DFT results

| Formula | Symmetry | Case | Theory | Remark | Result | lab value |
|---|---|---|---|---|---|---|
| chalcopyrite AlCuTe₂ | - | - | r2SCAN | - | lattice thermal conductivity along a at 300 K by the Boltzmann equation in r2SCAN 9.80 W/(m K); lattice thermal conductivity along b at 300 K by the Boltzmann equation in r2SCAN 9.80 W/(m K); lattice thermal conductivity along c at 300 K by the Boltzmann equation in r2SCAN 9.70 W/(m K); free path beyond which half of the heat is carried at 300 K by the Boltzmann equation in r2SCAN 149.8 nm; mean lattice thermal conductivity with one isotope of each element at 300 K by the Boltzmann equation in r2SCAN 10.00 W/(m K); share of the heat-carrying phonons' scattering that is by four-phonon collisions at 300 K by the Boltzmann equation in r2SCAN 16.3 % | thermal conductivity = 0.032 W/(cm K), or 3.2 W/(m K) (chalcopyrite) |
| Ni₂Zr₄N | Fd3̄m | - | r2SCAN | - | net moment 0.00 μB per atom | - |
| CuAg₂PTe₄ | I4̄2m | - | HSEsol | - | computed band gap 0.22 eV | - |
| SnAu₂Ag₃ | R32 | - | r²SCAN, intrinsic part, bands filled at 300 K | - | spin Hall conductivity in r2SCAN 192 ħ/e S/cm | - |
| FeAl5 | I4/mcm | - | r²SCAN+DMFT at 600 K with a fixed double counting | with mostly assumed scattering | paramagnet's electronic thermal conductivity at 600 K by DMFT 17.8 W/(m K) | - |
| ScSbSe₃ | P2₁/m | - | Boltzmann equation in r²SCAN+D4 | - | share of the lattice thermal conductivity that is tunnelling between modes at 300 K by the Boltzmann equation in r2SCAN 2.83 %; mean lattice thermal conductivity at 300 K by the Boltzmann equation in r2SCAN 3.85 W/(m K); mean width of the phonons, as a share of their frequency, in r2SCAN with dispersion forces at 300 K 1.5 %; lattice thermal conductivity in its worst direction at 300 K by the Boltzmann equation in r2SCAN 0.90 W/(m K); ratio of the lattice thermal conductivity in r2SCAN with dispersion forces at 300 K in the best direction to that in the worst 7 | - |
| Ga₃Sr₃N₅ | P1̄ | - | r2SCAN | - | lattice thermal conductivity along a at 300 K by the Boltzmann equation in r2SCAN 3.83 W/(m K); lattice thermal conductivity along b at 300 K by the Boltzmann equation in r2SCAN 3.43 W/(m K); lattice thermal conductivity along c at 300 K by the Boltzmann equation in r2SCAN 4.02 W/(m K); free path beyond which half of the heat is carried at 300 K by the Boltzmann equation in r2SCAN 72.3 nm; mean lattice thermal conductivity with one isotope of each element at 300 K by the Boltzmann equation in r2SCAN 3.68 W/(m K); share of the heat-carrying phonons' scattering that is by four-phonon collisions at 300 K by the Boltzmann equation in r2SCAN 7.6 % | - |
| Al₂Ca₃O₆ | R3̄ | (32̄1̄2)-oriented surface | r2SCAN | perhaps lowered by a distortion | surface energy 1.39 J/m² | - |
| Al₂Ti₃O | P4₁32 | - | r2SCAN | - | share of the positive part of the expansion at 300 K that modes with a negative Grüneisen parameter cancel, by r2SCAN 0.00 %; mean linear thermal expansion at 300 K in the full quasi-harmonic approximation by r2SCAN 9.1 10⁻⁶/K; thermal pressure coefficient with every mode excited by r2SCAN 4.74 MPa/K | - |
| double perovskite OsNiLa₂O₆ | - | - | r2SCAN | - | net moment 0.00 μB per atom | - |
| NbSc₄N₅ | I4/m | - | isotropic Eliashberg theory in r²SCAN | - | superconducting temperature by isotropic Eliashberg theory in r2SCAN 6.2 K | - |
| CaBi2 | Cmcm | (131) surface | r²SCAN+rVV10 | - | work function 3.96 eV | - |
| 1T-NbSe₂ | - | (0001)-oriented surface | r²SCAN+rVV10 | - | work function 5.11 eV | NbSe2 (P63/mmc): work function = 5.9 eV |
| NbLi₇O₆ | R3 | - | HSE06 | - | electronic permittivity 3.25; lowest optical vibration at Γ 184 cm⁻¹; highest vibration at Γ, with the longitudinal shift 807 cm⁻¹ | - |
| MnFe3 | Pm-3n | - | r2SCAN | - | energy of formation 0.12 eV per atom | - |
| Sn₂Mg₂As₃P | C2 | (301̄)-oriented surface | r²SCAN+rVV10 | - | ionization potential 5.31 eV | - |